r²SCAN+rVV10 gives Mn2TiS6 (P-3m1, #164) a shear modulus of 28 GPa and a tensile modulus of 68 GPa.
HSE06 hybrid DFT gives sulvanite-type Cu3NbTe4 (P-43m) a calculated E_g of 1.65 eV.
r2SCAN meta-GGA gives the PbY4N3(21-30) surface (P6_3/mmc, #194) a vacuum work function of 2.53 eV.
r2SCAN meta-GGA gives Zr3SiO8 (I-42m, #121) a bulk elastic modulus of 228 GPa.
r²SCAN+rVV10 predicts that the CdZnSeS(11-20) surface (R3m, #160) has a semi-local DFT electron affinity (EA) of 4.47 eV and a semi-local DFT ionization potential (IP) of 5.61 eV.
r2SCAN meta-GGA predicts that VMo2 (C2/m, #12) has a shear modulus of 100 GPa and a tensile modulus of 265 GPa.
r2SCAN meta-GGA predicts that LaMoO4 (P2_1/c, #14) has a calculated E_g of 0.59 eV.
r2SCAN meta-GGA gives Bi15InNb16O64 (P1, #1) a net magnetic moment μ of 0.00 μB/atom.
r²SCANh gives AgCuZnGeTe4 (I-4, #82) a calculated E_g of 0.39 eV.
r2SCAN meta-GGA gives In(TeO3)F (P21/m) a mass density of 5.41 g/cm3, a decomposition energy ΔE_d (compound minus competing phases) of 61 meV per atom and an energy of cohesion of 4.00 eV atom⁻¹.
a learned potential, on slabs that it relaxed and DFT didn't gives strontium metaborate (Pbcn, #60) a Wulff-averaged surface energy from slabs optimized by a machine learning interatomic potential without DFT relaxation of 0.69 J m-2, a surface area share of the dominant form in the equilibrium morphology (slabs relaxed by ML potential, not DFT) of 38 %, a flatness of the equilibrium crystal shape from slabs relaxed with a machine-learning potential rather than DFT of 1.67, an equilibrium crystal shape (ECS) elongation from MLFF-relaxed slabs without DFT relaxation of 1.174 and an ECS sphericity from MLFF-relaxed slabs without DFT relaxation of 0.86.
r2SCAN meta-GGA gives Bi2Mg4O9 (P-3c1) a net magnetic moment μ of 0.00 μB/atom.
r2SCAN meta-GGA gives TiV2GeN (Cmcm) (no spin) a mass density of 6.46 g/cm3, an energy of cohesion of 5.48 eV atom⁻¹ and a N(E_F) of 0.719 per eV per atom.
the study of adsorption in HSE06 (starting from r²SCAN's structures) gives the SrCa3Hf4O12(100) surface (Pm, #6) (slab: large) (remark: on one of two sides that nearly tie) a ΔE_F* (HSE06) of 0.686 eV.
In the lab, ErSi (Cmcm) shows a volume of 20.49 Å³/atom (diffraction). r2SCAN meta-GGA gives ErSi (Pnma) an atomic volume of 20.8 Å3/atom.
r²SCAN+rVV10 predicts that La2Si3O9 (P63/m) has a mass density of 4.23 g/cm3, a decomposition energy ΔE_d (compound minus competing phases) of 56 meV per atom and an energy of cohesion of 6.85 eV atom⁻¹.
r²SCANh predicts that InGa35N36 (P3m1, #156) has a calculated band-gap energy (incl. SOC) of 3.00 eV, a mass density of 6.20 g/cm3 and a decomposition energy ΔE_d (compound minus competing phases) of 6 meV per atom.
r²SCAN+D4 gives the AuGeTe(0001) surface (P-3m1, #164) a vacuum work function of 4.19 eV.
r2SCAN meta-GGA gives interstitial Si in BaSrO2 (R-3m) (remark: may include the filling of a band) a Si binding energy (one added atom) of -4.10 eV.
r2SCAN meta-GGA predicts that the (100) surface of Mg2Rh3Ga (Cmmm) has a vacuum work function of 4.44 eV.
DFT (PBEsol) gives the Zr3Zn3N(100) surface (Fd-3m, #227) a γ_surf of 2.05 J m-2.
r2SCAN meta-GGA predicts that barium dissolved at low concentration in Nb5B6 (Cmmm, #65) has an E_sol(Ba_Nb) of 7.84 eV, an enthalpy of solution of Ba substituting for Nb at the solubility limit of 7.84 eV and a change in supercell volume on replacing one niobium atom with barium of 12.1 Å³.
r2SCAN meta-GGA gives Nb3Mo5 (Im-3m) a heat of formation of -0.11 eV atom⁻¹.
r²SCAN+rVV10 gives the (100) surface of Sb2TeS5 (Pmmn) (remark: perhaps lowered by a distortion) a γ_surf of 0.29 J m-2.
r2SCAN meta-GGA gives NiAu3 (P4/mmm, #123) a bulk elastic modulus of 162 GPa.
DFT-LDA gives Ta5Re3 (P4/mmm) (compare: elements) a V_0 (LDA) of 16.01 Å3/atom and an energy of formation ΔE_f (DFT-LDA) of -0.358 eV atom⁻¹.
r2SCAN meta-GGA gives Pd2PtBi (Pmma, #51) a shear modulus of 29 GPa and a tensile modulus of 81 GPa.
r²SCAN+rVV10 gives ScNb2B6 (P6/mmm) a heat of formation of -0.92 eV atom⁻¹.
r2SCAN meta-GGA predicts that the He interstitial in MnP-type iridium monosilicide has a He binding energy (one added atom) of -3.37 eV, a relaxation volume of one He interstitial of 5.7 Å³ and a net spin moment change of the simulation cell after inserting one helium atom of 0.00 μ_B.
HSE06 hybrid DFT gives Ca2Pd6Be (Fm-3m, #225) a calculated E_g of 0.00 eV.
HSE06 hybrid DFT predicts that I-phase copper(I) tetrathiomolybdate has a calculated E_g of 1.91 eV.
HSE06 hybrid DFT predicts that SrLaNiRuO6 (Pc) has a calculated min. direct gap of 2.67 eV.